{"formula": "zinc aluminum manganese sulfide (Zn2Al3MnS8)", "sg": "R-3m, rhombohedral", "xc": "PET-OMat-S (machine-learned potential)", "bulk modulus [GPa]": 79}
{"formula": "Hg5SeTe4", "sg": "I-4, tetragonal", "xc": "Stillinger-Weber (force field)", "bulk modulus [GPa]": 44}
{"formula": "Pb4Zr3TiO12", "sg": "Cm", "xc": "MACE-MPA-0 (machine-learned potential)", "bulk modulus [GPa]": 110}
{"formula": "rhombohedral barium titanate", "xc": "PBEsol", "bulk modulus [GPa]": 123, "observed": "bulk modulus 124 GPa (rhombohedral perovskite, 175 K, high-pressure neutron powder diffraction)"}
{"formula": "intermetallic Sr2Ag3ZnAl4", "sg": "P-4m2, tetragonal", "xc": "PBEsol", "bulk modulus [GPa]": 65}
{"formula": "intermetallic Y5AgIn4", "sg": "P4/mmm, tetragonal", "xc": "PET-MAD-S 1.6 (machine-learned potential)", "bulk modulus [GPa]": 58}
{"formula": "Ta5Ni8", "sg": "R-3m", "xc": "PBEsol", "bulk modulus [GPa]": 234}
{"formula": "rubidium sodium phosphide (RbNa2P)", "sg": "Pmmn, orthorhombic", "xc": "PET-MAD-S 1.6 (machine-learned potential)", "bulk modulus [GPa]": 18}
{"formula": "cesium lead tin telluride (Cs2PbSn2Te4)", "sg": "C2/m, monoclinic", "xc": "SevenNet-l3i5 (machine-learned potential)", "bulk modulus [GPa]": 16}
{"formula": "Hg2Mg2Se3S", "sg": "Pm, monoclinic", "xc": "PET-OMAD-S (machine-learned potential)", "bulk modulus [GPa]": 49}
{"formula": "Hf3CSb", "sg": "Cmcm, orthorhombic", "xc": "MACE-MPA-0 (machine-learned potential)", "bulk modulus [GPa]": 158}
{"formula": "barium manganese cobalt phosphide (BaMnCoP2)", "sg": "I-4m2, tetragonal", "xc": "PET-OMat-S (machine-learned potential)", "bulk modulus [GPa]": 79}